First-principles data

HISS run on BeHg6Te7 (R3m, rhombohedral) finished: average electron effective mass = 0.04 m₀
DD-RSH-CAM run on Cs2Na2MgZnO4 (C2, monoclinic) finished: computed Eg = 5.96 eV
DFT (PBEsol) run on ZrS (P4/nmm, tetragonal) finished: atomic volume = 17.3 Å³ per atom; vs experimental value: volume 19.88 Å³/atom (diffraction)
DFT (PBEsol) run on MgCuAl (Imma, orthorhombic) finished: elastic-constant Debye temperature TD = 494.7 K
HISS run on Pt2IrCu3 (P4/mmm, tetragonal) finished: average DOS within approximately ±0.2 eV of the Fermi level = 0.679 states/eV per atom
DFT (PBEsol) run on AgMg2GaO4 (I-42m, tetragonal) finished: minimum optical phonon frequency ω_min at the Γ point (imaginary modes negative) = 81.22 1/cm
BEEF-vdW run on Hf2SSe2Te (P3m1, trigonal) finished: average DOS within approximately ±0.2 eV of the Fermi level = 0.223 states/eV per atom, isotropic shear modulus μ (Hill approximation) = 13.84 GPa, polycrystalline Young's modulus (Hill) = 33.47 GPa, elastic stiffness constant C11 = 92.93 GPa, elastic stiffness constant C12 = 16.75 GPa, elastic stiffness constant C13 = 2.56 GPa
HSE06 hybrid DFT run on RbCdIrBr4Cl2 (C2, monoclinic), (100) in-plane biaxial strain of +3.6%, no out-of-plane cell relaxation finished: computed Eg = 3.31 eV
BEEF-vdW run on TiTaWAl (P4mm, tetragonal) finished: ΔEf = -0.22 eV atom⁻¹
DFT (PBEsol) run on Si6C4SnGe (Cm, monoclinic) finished: bulk modulus = 109 GPa
r2SCAN meta-GGA run on AgSbF6 (R-3, rhombohedral), under an applied pressure of 12 GPa finished: minimum optical phonon frequency ω_min at the Γ point (imaginary modes negative) = 66.69 1/cm, average high-frequency dielectric constant = 2.581, n∞ (orientational average) = 1.607
DFT (PBEsol) run on CsHF (C2/m, monoclinic), uniaxial strain ε = +1.5% along [100] finished: minimum optical phonon frequency ω_min at the Γ point (imaginary modes negative) = 35.25 1/cm, average high-frequency dielectric constant = 2.181, n∞ (orientational average) = 1.477
DFT-LDA run on K2CaCdBi2 (P-4m2, tetragonal), using the K2CaCdSb2 cell parameters finished: computed Eg (direct) = 0.344 eV
r2SCAN meta-GGA run on Ti5Pd (Cmmm, orthorhombic) finished: ΔEf = -0.18 eV atom⁻¹
vdW-DF3-opt1 run on In5NP2As2 (R3m, rhombohedral), -2.4% (0001) biaxial strain (remark: without LO-TO splitting) finished: highest Γ-point phonon frequency = 495 1/cm
optB88-vdW run on Pd3AlGa2O6 (C2/m) finished: computed Eg = 0.00 eV
r2SCAN meta-GGA run on MgLaAg2 (Fm-3m, cubic) finished: computed Eg = 0.00 eV
HSE06 hybrid DFT run on hcp Ir (P63/mmc, hexagonal), +2.4% (11-20) biaxial strain finished: minimum optical phonon frequency ω_min at the Γ point (imaginary modes negative) = 107.4 1/cm
r2SCAN meta-GGA run on Cs3RbLi2P2 (Pm), +3% uniaxial strain along [100] finished: εs = 13.7
MS0 run on Sc2AlGa (Fm-3m, cubic) finished: ΔEf = -0.51 eV atom⁻¹
rVV10 run on ZrTi2S3H3Br3 (Cm, monoclinic) finished: ΔEf = -1.17 eV atom⁻¹
GFN1-xTB (tight binding) run on r-BN (R3m, rhombohedral), uniaxial strain ε = +3% along [11-20] finished: atomic volume = 9.4 Å³ per atom; vs experimental value: unstrained BN (F-43m): volume 5.91 Å³/atom (diffraction)
r²SCAN+SOC run on AgSc4AlSe8 (P-42m, tetragonal) finished: ΔEf = -1.38 eV atom⁻¹
r2SCAN meta-GGA run on hcp Pd (P63/mmc) finished: elastic stiffness constant C33 = 272.4 GPa, elastic stiffness constant C44 = 25.31 GPa, VRH Poisson's ratio = 0.419, speed of sound (longitudinal, polycrystalline) = 4.390 km/s, transverse wave speed cT in a polycrystalline solid = 1.636 km/s, elastic-constant Debye temperature TD = 223.9 K; vs experimental value: Pd (Fm-3m): Poisson's ratio 0.39 (296 K, annealed); Pd (fcc, Fm-3m): longitudinal speed of sound 4540 m/s (293 K), transverse speed of sound 1900 m/s; Pd (phase not stated, 3-layer polytype): Debye temperature 275 K (calorimetric, Debye curve fitted where Cm = half of 3R)